Calculated properties

[DFT (PBEsol)] cubic calcium metasilicate perovskite [Pm-3m], biaxially strained by -2.25% in the (001) plane: volume per atom = 8.8 A^3/atom [measured: unstrained CaSiO3 (P-1): volume 13.26 Å³/atom (diffraction)]
[hybrid DFT (HSE06)] Ni3Pd [I4/mmm], ferromagnetic (remark: doubtful): volume per atom = 12.4 A^3/atom
[EAM (force field)] NiPd2Fe [P4/mmm], biaxially strained by -1% in the (001) plane: volume per atom = 13.2 A^3/atom
[DFT (PBEsol)] Ba2NiCu3Si2 [P3m1]: volume per atom = 20.2 A^3/atom
[DFT (r2SCAN)] K2HfCu2S4 [C2/m]: volume per atom = 20.5 A^3/atom
[MACE-MPA-0 (machine-learned potential)] CsPbInCl6 [P312], -0.75% biaxial strain in the (0001) plane: volume per atom = 39.5 A^3/atom
[PET-OMAD-S (machine-learned potential)] SrMg2Hg6 [Immm], biaxially strained by +3.6% in the (001) plane (remark: doubtful: it relaxed to a cell whose proportions differ from the given one's by over 8%): volume per atom = 24.5 A^3/atom
[DFT (r2SCAN)] CrMoC2 [P-6m2]: volume per atom = 9.3 A^3/atom
[r²SCAN+rVV10] Ta4WSSe9 [R3m]: volume per atom = 21.6 A^3/atom
[DFT (r2SCAN)] PtPdSi4 [R-3m]: volume per atom = 16.0 A^3/atom
[DFT (PBEsol)] Au3Ga [Immm]: volume per atom = 17.0 A^3/atom
[DFT (r2SCAN)] magnesium fluoride (MgF2) [Cmce]: volume per atom = 11.9 A^3/atom [measured: MgF2 (P42/mnm): volume 10.73 Å³/atom (diffraction)]
[DFT (PBEsol)] Ca3LaSe4 [Cmmm], uniaxial [010] strain of -0.75%: volume per atom = 25.6 A^3/atom
[PET-OMat-S (machine-learned potential)] In4NSb3 [I222], pressure: 2 GPa: volume per atom = 24.1 A^3/atom
[DFT (PBEsol)] Ru4CoAu4 [I4/mmm], -2.4% biaxial strain in the (100) plane: volume per atom = 14.5 A^3/atom
[PET-MAD-S 1.6 (machine-learned potential)] MgCd2Hg2Se5 [Imm2]: volume per atom = 28.7 A^3/atom
[rev-vdW-DF2] CrSeS [P3m1]: volume per atom = 18.4 A^3/atom
[DFT (r2SCAN)] Cr3Pt12Al [P4/mmm]: volume per atom = 14.8 A^3/atom
[HSE06+D3(BJ)] C6H4Br2O2Se [Pc], pressure: 1 GPa: volume per atom = 12.9 A^3/atom [measured: C6H4Br2O2Se (Pc) at ambient pressure: volume 13.96 Å³/atom (120 K, diffraction)]
[DFT (PBEsol)] Co4PtPd2Ni3 [P4mm], pressure: 10 GPa: volume per atom = 11.4 A^3/atom
[rev-vdW-DF2] SO3 [P21/c]: volume per atom = 13.1 A^3/atom [measured: volume 13.78 Å³/atom (diffraction)]
[DFT (PBEsol)] quaternary Heusler CrFeCoGe, biaxially strained by +0.8% in the (001) plane: volume per atom = 11.2 A^3/atom
[DFT (LDA)] Mn2C [Pnnm], FM configuration (remark: doubtful): volume per atom = 8.8 A^3/atom
[DFT (PBEsol)] Sr2Co2CP2 [C2/m]: volume per atom = 16.9 A^3/atom